Simulation summary

La2SiN3 (space group Cmce, orthorhombic) | Boltzmann equation in the hybrid HSE06 | off-diagonal fraction κ_OD/κ_L at 300 K from phonon Boltzmann transport at the HSE06 level 19.97 % | mean relative phonon linewidth at 300 K (BTE, HSE06) 3.51 %
trilithium tantalate (space group P2/c, monoclinic) | Boltzmann equation in the hybrid HSE06 | off-diagonal fraction κ_OD/κ_L at 300 K from phonon Boltzmann transport at the HSE06 level 30.35 % | highest-to-lowest directional ratio of lattice thermal conductivity κ_l at 300 K obtained by solving the BTE with HSE06 1.51 | lowest principal lattice thermal conductivity (LTC) at 300 K from an HSE06 phonon BTE calculation 2.04 W/mK | mean relative phonon linewidth at 300 K (BTE, HSE06) 5.82 % | HSE06 lattice thermal conductivity κ_lat at 300 K, averaged over x, y and z 2.49 W/mK
AgZnGaSe3 (space group Cm, monoclinic) | Boltzmann equation in the hybrid HSE06 | off-diagonal fraction κ_OD/κ_L at 300 K from phonon Boltzmann transport at the HSE06 level 3.25 % | highest-to-lowest directional ratio of lattice thermal conductivity κ_l at 300 K obtained by solving the BTE with HSE06 1.27 | lowest principal lattice thermal conductivity (LTC) at 300 K from an HSE06 phonon BTE calculation 2.56 W/mK | mean relative phonon linewidth at 300 K (BTE, HSE06) 2.72 % | HSE06-BTE ⟨κ_l⟩ at 300 K 2.84 W/mK | HSE06 mean lattice thermal conductivity κ_lat at 300 K including boundary scattering in 20 nm grains 0.939 W/mK
chalcopyrite zinc tin diphosphide | Boltzmann equation in the hybrid HSE06 | off-diagonal fraction κ_OD/κ_L at 300 K from phonon Boltzmann transport at the HSE06 level 0.53 % | highest-to-lowest directional ratio of lattice thermal conductivity κ_l at 300 K obtained by solving the BTE with HSE06 1.05 | lowest principal lattice thermal conductivity (LTC) at 300 K from an HSE06 phonon BTE calculation 36.91 W/mK | mean relative phonon linewidth at 300 K (BTE, HSE06) 0.36 % | HSE06 lattice thermal conductivity κ_lat at 300 K, averaged over x, y and z 37.6 W/mK; vs experimental value: thermal conductivity = 4.2 W/(m K) (polycrystal, 300 K, flash thermal diffusivity)
AgInS2 (space group Pna21) | Boltzmann equation in the hybrid HSE06 | off-diagonal fraction κ_OD/κ_L at 300 K from phonon Boltzmann transport at the HSE06 level 6.47 % | highest-to-lowest directional ratio of lattice thermal conductivity κ_l at 300 K obtained by solving the BTE with HSE06 1.21 | lowest principal lattice thermal conductivity (LTC) at 300 K from an HSE06 phonon BTE calculation 1.36 W/mK | mean relative phonon linewidth at 300 K (BTE, HSE06) 2.67 % | HSE06 lattice thermal conductivity κ_lat at 300 K, averaged over x, y and z 1.5 W/mK
KPt2Se3 (space group R-3m, rhombohedral) | Boltzmann equation in the hybrid HSE06 | off-diagonal fraction κ_OD/κ_L at 300 K from phonon Boltzmann transport at the HSE06 level 4.33 % | highest-to-lowest directional ratio of lattice thermal conductivity κ_l at 300 K obtained by solving the BTE with HSE06 8.27 | lowest principal lattice thermal conductivity (LTC) at 300 K from an HSE06 phonon BTE calculation 0.45 W/mK | mean relative phonon linewidth at 300 K (BTE, HSE06) 1.35 % | HSE06 lattice thermal conductivity κ_lat at 300 K, averaged over x, y and z 2.61 W/mK
SrSi6N8 (space group Imm2, orthorhombic) | Boltzmann equation in the hybrid HSE06 | off-diagonal fraction κ_OD/κ_L at 300 K from phonon Boltzmann transport at the HSE06 level 2.53 % | mean relative phonon linewidth at 300 K (BTE, HSE06) 0.97 % | HSE06-BTE ⟨κ_l⟩ at 300 K 14.30 W/mK | HSE06 mean lattice thermal conductivity κ_lat at 300 K including boundary scattering in 20 nm grains 6.5 W/mK
CuZn2V2O8 (space group P-1, triclinic) | Boltzmann equation in the hybrid HSE06 | off-diagonal fraction κ_OD/κ_L at 300 K from phonon Boltzmann transport at the HSE06 level 6.34 % | mean relative phonon linewidth at 300 K (BTE, HSE06) 2.54 %